Computed values

According to r2SCAN+U, Ag$_5$CuF$_8$ [Cm] has a net magnetization of 0.00 μB per atom. At the r²SCAN level, Rh$_2$NiGe [Fm$\bar{3}$m] shows a net magnetization of 0.00 μB per atom. As measured, Rh2NiGe (Fm-3m) has a saturation moment per atom of 0.1425 μB (4.2 K, magnetization).